DFT results

Calculations on Hf2O16Si4SnZr in Immm, orthorhombic (-3.6% biaxial strain in (001), no Poisson relaxation) with DFT (PBE) yield an orientationally averaged effective hole mass (harmonic average) of 1.543 m_e, a strain energy per atom of 48.66 meV per atom and an average in-plane stress (tensile positive) of -22.82 GPa.
Calculations on rock-salt SrTe in Fm-3m (-1.6% biaxial strain in the (001) plane) with PBEsol+SOC yield an orientationally averaged effective hole mass (harmonic average) of 0.285 m_e.
With DFT (PBE), we obtain for NbO5Ta in Pm, monoclinic (+1% (010) biaxial strain) (remark: doubtful) an orientationally averaged effective hole mass (harmonic average) of 2.235 m_e.
Calculations on a 2D slab of BrGaS (with the lattice vectors of CrSBr) with DFT (PBEsol) yield an orientationally averaged effective hole mass (harmonic average) of 0.420 m_e.
Calculations on a 2D slab of InSe with DFT (PBE) yield an orientationally averaged effective hole mass (harmonic average) of 3.441 m_e.
With DFT-LDA, we obtain for S3Se2Zn5 in R3m, rhombohedral an orientationally averaged effective hole mass (harmonic average) of 0.357 m_e.
Calculations on BaCaSn2O6 in Amm2 with DFT (PBEsol) (remark: doubtful) yield an orientationally averaged effective hole mass (harmonic average) of 1.379 m_e.
Calculations on Cl3CsCu2 in Cmcm, orthorhombic with DFT (r2SCAN) (remark: doubtful) yield an orientationally averaged effective hole mass (harmonic average) of 4.094 m_e.
Calculations on Pb2SnTiO6 in Pm with DFT (PBE) yield an orientationally averaged effective hole mass (harmonic average) of 0.627 m_e and an E − E(Pmm2) of 7.31 meV per atom.
With DFT-LDA, we obtain for PbSiS4 in P-4m2 (remark: doubtful) an orientationally averaged effective hole mass (harmonic average) of 1.319 m_e.
Calculations on AlO3Y in R-3c, rhombohedral with DFT (PBE) yield an orientationally averaged effective hole mass (harmonic average) of 0.934 m_e.
Calculations on a 2D slab of In2S3Sb2SeTe2 with GLLB-SC yield an orientationally averaged effective hole mass (harmonic average) of 0.571 m_e.
With revPBE, we obtain for GeO7SiY2 in Cm, monoclinic an orientationally averaged effective hole mass (harmonic average) of 3.073 m_e.
Calculations on thortveitite-type Cd2As2O7 in C2/m (+0.75% biaxial strain in the (001) plane) with DFT-LDA yield an orientationally averaged effective hole mass (harmonic average) of 1.533 m_e, a strain energy per atom of 0.457 meV per atom and an average in-plane stress (tensile positive) of 0.732 GPa.
With DFT (PBEsol), we obtain for AlO6Sr2Ta in P4/mmm, tetragonal (remark: doubtful) an orientationally averaged effective hole mass (harmonic average) of 1.229 m_e.
Calculations on LaCuNCl in R3m with DFT (PBE) (remark: doubtful) yield an orientationally averaged effective hole mass (harmonic average) of 2.193 m_e.
Calculations on CuLi2O8W2 in P-1, triclinic with DFT (PBE) (remark: doubtful) yield an orientationally averaged effective hole mass (harmonic average) of 1.525 m_e.
Experiment gives unstrained O2Ti (anatase, I41/amd) a hole mass of 0.8 m_e. With DFT-LDA, we obtain for bronze-phase O2Ti (+0.8% (001) biaxial strain) (remark: doubtful) an orientationally averaged effective hole mass (harmonic average) of 3.930 m_e.
With DFT (PBE), we obtain for Cd5S3Se2 in Cm (-1.5% biaxial strain in the (001) plane) an orientationally averaged effective hole mass (harmonic average) of 0.232 m_e, a strain energy per atom of 2.320 meV per atom and an average in-plane stress (tensile positive) of -0.908 GPa.
Calculations on GeO8Si2Ti in Immm, orthorhombic (+2% (100) biaxial strain) with DFT (PBEsol) yield an orientationally averaged effective hole mass (harmonic average) of 1.678 m_e, a strain energy per atom of 8.775 meV per atom and an average in-plane stress (tensile positive) of 7.675 GPa.
Calculations on AlAs6Ga4In in P3m1, trigonal (uniaxial [0001] strain of -1.5%) with DFT (PBEsol) (remark: doubtful: the gap is so narrow that the bands may be inverted) yield an orientationally averaged effective hole mass (harmonic average) of 0.104 m_e.
Calculations on GaLuO3 in P63/mmc, hexagonal with LAK yield an orientationally averaged effective hole mass (harmonic average) of 1.211 m_e.
Calculations on Mg2SSe in P4/mmm, tetragonal (uniaxial [110] strain of +0.75%) with DFT (PBE) yield an orientationally averaged effective hole mass (harmonic average) of 0.405 m_e, a strain energy per atom of 0.401 meV per atom and a uniaxial stress (+ tensile, − compressive) of 0.848 GPa.
With GLLB-SC, we obtain for GeSiO4 in I-4 (remark: doubtful) an orientationally averaged effective hole mass (harmonic average) of 6.024 m_e.
With PBE+D3(BJ), we obtain for AlGaLu2O6 in C2/m, monoclinic an orientationally averaged effective hole mass (harmonic average) of 2.063 m_e.
With DFT-LDA, we obtain for AlB3N4 in P-6m2 an orientationally averaged effective hole mass (harmonic average) of 1.207 m_e.
With DFT-LDA, we obtain for O9Ta2Zn4 in P-3c1, trigonal (+1% (10-10) biaxial strain) an orientationally averaged effective hole mass (harmonic average) of 1.470 m_e, a strain energy per atom of 1.534 meV per atom and an average in-plane stress (tensile positive) of 2.592 GPa.
Calculations on NaSbTe2 in R-3m, rhombohedral (uniaxial [0001] strain of +2.4%) with GLLB-SC (remark: doubtful) yield an orientationally averaged effective hole mass (harmonic average) of 0.675 m_e.
Calculations on In2AlN3 in R3 with DFT-LDA yield an orientationally averaged effective hole mass (harmonic average) of 0.306 m_e.
Experiment gives WS2 (single layer, P63/mmc) a hole mass of 0.4 m_e (monolayer, film, 110 K, ARPES). Calculations on 2H-WS2 in P63/mmc (-2.25% uniaxial strain along [11-20], other dimensions held) with LAK yield an orientationally averaged effective hole mass (harmonic average) of 0.669 m_e.
With DFT (PBEsol), we obtain for O6V2Zn in C2, monoclinic (+2.25% biaxial strain in (001), no Poisson relaxation) (remark: doubtful) an orientationally averaged effective hole mass (harmonic average) of 2.446 m_e.
Calculations on Hf3O8Zr in C2/m, monoclinic with DFT-LDA yield an orientationally averaged effective hole mass (harmonic average) of 1.921 m_e.